When 1T-NbSe₂ ((0001) plane strained biaxially by -3%) is calculated with PBE+D3(BJ), the volume is 19.8 Å³ per atom. Experimentally, unstrained NbSe2 (P-6m2) has a volume of 21.56 Å³/atom (diffraction).
We ran r2SCAN+rVV10 on AuPd [R3̄m, #166] ((101̄0) plane strained biaxially by -1.5%) and found that its density of states within about 0.2 eV of the Fermi level is 0.581 states/eV per atom, its mean Fermi velocity is 5.417 10⁵ m/s, its energy relative to the unstrained cell is 5.375 meV/atom and its mean in-plane stress, positive in tension is -3.609 GPa.
We ran vdW-DF-cx on AuLiMgSn [F4̄3m, #216] and found that its density of states within about 0.2 eV of the Fermi level is 0.178 states/eV per atom, its mean Fermi velocity is 8.380 10⁵ m/s, its shear modulus (Hill average) is 17.71 GPa, its Young's modulus (Hill average) is 48.79 GPa, its elastic constant C11 is 71.75 GPa and its elastic constant C12 is 63.89 GPa.
When AuAg2AsO4 [I-42m] is calculated with SevenNet-l3i5 (machine-learned potential) (remark: without LO-TO splitting), the top optical phonon is 692 cm⁻¹.
When zinc blende AlSb is calculated with rSCAN, the Poisson's ratio (Hill average) is 0.254, the Vickers hardness (empirical estimate) is 4.965 GPa, the longitudinal speed of sound in a polycrystal is 4.866 km/s, the transverse speed of sound in a polycrystal is 2.796 km/s and the elastic Debye temperature is 299.7 K. In the lab, AlSb (F-43m) shows a Poisson's ratio of 0.268 (isotropic average of measured elastic constants), a Knoop hardness of 4 GPa, a longitudinal speed of sound of 4.91 km/s, a transverse speed of sound of 2.84 km/s and a Debye temperature of 292 K (referred to 0 K).
We ran rev-vdW-DF2 on AlN₂P [P3m1, #156] and found that its energy of formation is -0.25 eV per atom.
We ran CHGNet 0.3.0 (machine-learned potential) on IrSi [P213] (-0.5% uniaxial strain along [001]) and found that its volume is 13.6 Å³ per atom. In experiments on unstrained IrSi (Pnma), the volume is 13.99 Å³/atom (diffraction).
We ran DFT-r2SCAN on Hf₃N₈Si₃ [P31c, #159] and found that its hole mass (harmonic mean over directions) is 1.102 m_e.
When BeCo₃O₄ [P3m1, #156] (same cell size and shape as BeMg₃O₄) is calculated with DFT (LDA), the net moment is 1.03 μB per atom.
We ran vdW-DF-cx on 2H-SeZn and found that its volume is 23.3 Å³ per atom. As measured, it has a volume of 22.39 Å³/atom (diffraction).
We ran HSE06@PBE on GeN₈Si₂Sn₃ [C2, #5] ([010] axis strained uniaxially by -0.8%) and found that its calculated smallest direct gap is 2.267 eV.
When HfPtSe₄ [P2/m, #10] ((100) plane strained biaxially by -2.4%) is calculated with SevenNet-0+D3(BJ) (machine-learned potential), the volume is 21.3 Å³ per atom.
We ran DFT-PBEsol on GeO₅Y₂ [C2/c, #15] ((100) plane strained biaxially by -1.2%) and found that its mean electron mass is 0.46 electron masses.
We ran SevenNet-l3i5+D3(BJ) (machine-learned potential) on HfS₂ [P6₃mc, #186] and found that its volume is 21.9 Å³ per atom.
We ran PW91 on AlAs₂Ga₂P [P3m1, #156] ([0001] axis strained uniaxially by -2.4%) and found that its volume is 22.4 Å³ per atom.
We ran PET-OMat-S (machine-learned potential) on CoIrPt₂Si₄ [Pm, #6] and found that its lowest optical phonon at the zone centre (negative if imaginary) is 72.85 cm⁻¹.
We ran MACE-MPA-0 (machine-learned potential) on Mg3Zn5Te8 [Pm] and found that its energy of formation is -0.64 eV per atom.
We ran LDA (VWN) on ScGe2InTe5 [P3m1] (remark: doubtful) and found that its density of states within about 0.2 eV of the Fermi level is 0.151 states/eV per atom.
When AsAuCo [P6̄2m, #189] is calculated with DFT-r2SCAN (remark: doubtful: the run may have ended in a false, metastable or unconverged electronic or spin state), the net moment is 0.52 μB per atom.
We ran HSE06@PBE on Pb2BiTaO6 [Pmm2] and found that its calculated band gap is 2.31 eV.
We ran PET-OMat-S (machine-learned potential) on calcite-type BO₃Sc (P = 1.5 GPa) and found that its volume is 10.2 Å³ per atom. Measurements on BO3Sc (R-3c) at ambient pressure find a volume of 9.93 Å³/atom (diffraction).
We ran DFT-r2SCAN on NbSi₂W [Pmc2₁, #26] and found that its density is 9.380 g/cm³, its mean distance to the nearest neighbour is 2.514 Å, its lattice constant a is 4.070 Å, its lattice constant b is 4.816 Å, its lattice constant c is 6.013 Å and its mean distance from the Nb site to its 7 nearest neighbours is 2.607 Å.
We ran PET-MAD-S 1.6+D3(BJ) (machine-learned potential) on InN₂Sc [R3̄m, #166] ([11̄00] axis strained uniaxially by +2.4%) and found that its energy relative to the unstrained cell is 6.747 meV/atom and its uniaxial stress, positive in tension is 7.533 GPa.
We ran rVV10 on hexagonal GeSb4Te7 [P-3m1] and found that its volume is 33.1 Å³ per atom.
We ran SevenNet-l3i5 (machine-learned potential) on Mn2PAs [P-6m2] and found that its bulk modulus is 104 GPa.
We ran DFT-r2SCAN on a 2D sheet of Mo₂SSe₃ (+1.6% uniaxial strain along the shortest lattice vector) (remark: doubtful) and found that its electron affinity is 3.85 eV.
When Fe₃NiO₈Zn₂ [R3̄m, #166] is calculated with PBE+U, the energy of formation is -1.62 eV per atom.
We ran DFT-PBE on Al₂Zn [I4/mcm, #140] and found that its calculated band gap is 0.00 eV.
We ran MACE-MPA-0 (machine-learned potential) on Co3C [Pnma] (-3.6% uniaxial strain along [100]) and found that its volume is 8.8 Å³ per atom.
When CaFe₂O₆Sr [P4/mmm, #123] is calculated with CHGNet 0.3.0 (machine-learned potential) (remark: without LO-TO splitting), the top optical phonon is 452 cm⁻¹.
We ran DFT-PBEsol on C₅NbSi₄ [I4̄m2, #119] and found that its volume is 11.1 Å³ per atom.
When CaFe₄Hf [F4̄3m, #216] is calculated with DFT-PBEsol, the net moment is 0.91 μB per atom.